{"compound": "ordered ZnS0.8Se0.2", "space_group": "R3m", "method": "GGA-PBEsol", "minimum optical phonon frequency ω_min at the Γ point (imaginary modes negative) [cm⁻¹]": 43.08}
{"compound": "Mg4RhAu", "space_group": "P4/mmm", "method": "r2SCAN+SOC", "cell volume per atom [Å^3/atom]": 17.7}
{"compound": "K2InBiBr6", "space_group": "R3", "method": "GGA-PBEsol", "directional harmonic mean hole mass ⟨1/m_h*⟩⁻¹ [m0]": 0.258, "Hill-averaged shear modulus G_H [GPa]": 4.70, "Young's modulus E in the Hill approximation [GPa]": 12.84, "C11 [GPa]": 23.32, "C12 [GPa]": 14.85, "C13 [GPa]": 13.46}
{"compound": "B4P2AsSb", "space_group": "Amm2", "method": "LDA", "electron band mass [m0]": 0.32}
{"compound": "SrZrP2O8", "space_group": "C2/m", "method": "TM", "remark": "doubtful", "directional harmonic mean hole mass ⟨1/m_h*⟩⁻¹ [m0]": 5.265}
{"compound": "La2Ni2Ga", "space_group": "Immm", "method": "GGA-PBEsol", "cell volume per atom [Å^3/atom]": 19.7}
{"compound": "trimanganese silicide (Mn3Si)", "space_group": "Pm-3n", "method": "GGA-PBEsol", "density of states within about 0.2 eV of the Fermi energy [states/eV per atom]": 1.390, "near-E_F spin polarization [%]": 31.78, "Hill-averaged shear modulus G_H [GPa]": 114.6, "Young's modulus E in the Hill approximation [GPa]": 301.3, "C11 [GPa]": 450.1, "C12 [GPa]": 181.5}
{"compound": "γ-tellurium dioxide", "experiment": "volume 15.23 Å³/atom (diffraction)", "method": "GGA-PBEsol", "cell volume per atom [Å^3/atom]": 15.1}